HISS gives NiCuAg (Imma) (at 4.5 GPa) a density of states within about 0.2 eV of the Fermi level of 0.283 states/eV per atom.

r2SCAN meta-GGA gives Cd4ZnO5 (R3m) (at 2 GPa) a change in volume of -1.749 %.

BEEF-vdW predicts that Sb2AlP2As (I4/mmm) (remark: doubtful) has a density of states within about 0.2 eV of the Fermi level of 0.203 states/eV per atom.

vdW-DF-cx predicts that HfZr2S3Se3 (R3) has a volume of 23.4 Å³/atom.

HISS gives Nb2Ru3Mo4 (P-3m1) a theoretical band gap of 0.00 eV.

HSE06 hybrid DFT gives Hf2FePtSb2 (I-42d) (+1.2% isotropic strain within the (001) plane) a strain normal to the (001) plane of -0.847 %.

HSE06 hybrid DFT gives MgMn2SSe2 (Imm2) (in the MgZn2SSe2 lattice) a theoretical band gap of 1.93 eV.

SevenNet-l3i5+D3(BJ) (machine-learned potential) gives Hg4STe3 (P-43m) an energy of formation of -0.10 eV/atom.

AM05 predicts that BiTl2FeO6 (P1) (ferromagnetic alignment) has a theoretical band gap of 0.00 eV.

evGW@r2SCAN gives Mo3WO12 (Cm) (+3% biaxial strain in the (001) plane, other dimensions held) a theoretical band gap of 4.30 eV.

r2SCAN+D3(BJ)-ATM predicts that CsV2S2O (P4/mmm) has a volume of 19.6 Å³/atom.

In the lab, unstrained FeSi2 (P4/mmm) shows a volume of 12.88 Å³/atom (diffraction). vdW-DF-cx gives γ-FeSi2 (+0.5% isotropic strain within the (111) plane) a volume of 13.0 Å³/atom.

r2SCAN+SOC predicts that Hf4MnFe3 (P4/mmm) (at 8 GPa) has a density of states within about 0.2 eV of the Fermi level of 0.396 states/eV per atom, a largest spin moment on one atom of 0.550 μB and a largest orbital moment on one atom, in size of 0.013 μB.

DD-r2SCANH gives Cs3NbO4 (Imm2) a theoretical smallest direct gap of 6.473 eV.

r2SCAN meta-GGA predicts that HfV2N2 (Immm) has a volume of 11.5 Å³/atom.

vdW-DF gives HgMgS2 (R3m) a theoretical band gap of 0.84 eV.